Calculated properties

Compound  Space group  System  Functional  Remark  Result  experimental value
ordered Sc0.8Ga0.2N  R-3m, rhombohedral  -  DFT (PBEsol)  -  calculated Eg (direct) 1.258 eV  -
SrBr2 (strontium bromide)  Fm-3m, cubic  at the lattice parameters of SrCl2  PW91  -  bulk modulus 61 GPa  -
SiGeN2O  P21, monoclinic  -  rSCAN  doubtful  direction-averaged hole mass mh (harmonic mean) 2.101 m_0  -
rocksalt lead telluride  Fm-3m, cubic  at 6 GPa  DFT (PBEsol)  -  volume 30.1 Å³/atom  PbTe (Fm-3m) at ambient pressure: volume = 33.36 Å³/atom (120 K, diffraction)